Formula	Space group	System	Functional	Remark	Calculated VBM–CBM gap [eV]	expt.
NaNiO<sub>2</sub> (sodium nickel dioxide)	#59	-	PBEsol+DMFT	-	0.3	-
Mg<sub>8</sub>SiGe<sub>3</sub>O<sub>16</sub>	#6	-	PBE0	-	6.4	-
RuIr<sub>2</sub>Co<sub>2</sub>(10-11) surface	#166	9.1 Å thick	PBEsol	-	0.0	-
Ti2HgBr4	C2/m	-	HISS	-	0.7	-
MgPtPdAl	#216	-	HISS	-	0.0	-
trigonal Li₃PrSb₂	#164	(101̄0) surface plane, 3.9 Å film	PBEsol	-	0.0	-
AcCuTeO<sub>6</sub>	#149	-	HSE06	-	2.6	-
MgSc<sub>3</sub>Ru<sub>2</sub>	#123	-	PBEsol	-	0.0	-
RbSnCl2I	P-1	(110) surface, 18.4 Å film	r²SCAN	-	3.0	-
Heusler TaCo<sub>2</sub>Al(110) surface	-	4.2 Å thick	HSE06	-	0.0	-
Zr2TiVN4	R3m	-	HSE06	-	0.0	-
Sc<sub>2</sub>HfGa(110) surface	#123	9.0 Å thick	WC	-	0.0	-
Ba2Mn2AlIn5	I4/mmm	-	HSE06	not the ground state	0.0	-
MnFe2Ni2	P4/mmm	(110) surface, 6.9 Å film	HSE06	-	0.0	-
perovskite InCrO<sub>3</sub>(001) surface	-	10.3 Å thick	HSE06	not the ground state	2.4	-
Sc2Ag2C	-	(11-20) film, about 10 Å thick (on the ordered crystal's own axes), with Mg for the outermost Sc	HSE06	-	0.0	-
W<sub>2</sub>Mo<sub>3</sub>S<sub>6</sub>Se<sub>4</sub>	#8	two-dimensional structure, 1L	HISS+SOC	-	1.9	-
La<sub>2</sub>RuPd(110) surface	#225	5.0 Å thick	optB88-vdW	-	0.0	-
MgAu5Cu4	P4/mmm	(101) surface, 12.4 Å film	HSE06	-	0.0	-
Pd<sub>5</sub>Ag<sub>3</sub>(110) surface	#69	9.1 Å thick	HSE06	-	0.0	-
Sr<sub>2</sub>Ag<sub>6</sub>Sn	-	(10-10) slab, thickness t ≈ 10 Å (ordered-cell indices), Cu substitution at the outermost Ag sites	vdW-DF-cx	-	0.0	-
CdTe (cadmium(II) telluride)	#61	(010) surface plane, 18.4 Å thick	r²SCAN	-	1.7	bulk CdTe (F-43m): band gap 1.44 eV
Fe<sub>2</sub>PtPdNi<sub>2</sub>(101) surface	#123	5.1 Å thick	HSE12s	-	0.0	-
MnSnSb2O8	Cmmm	-	r²SCAN	not the ground state	0.0	-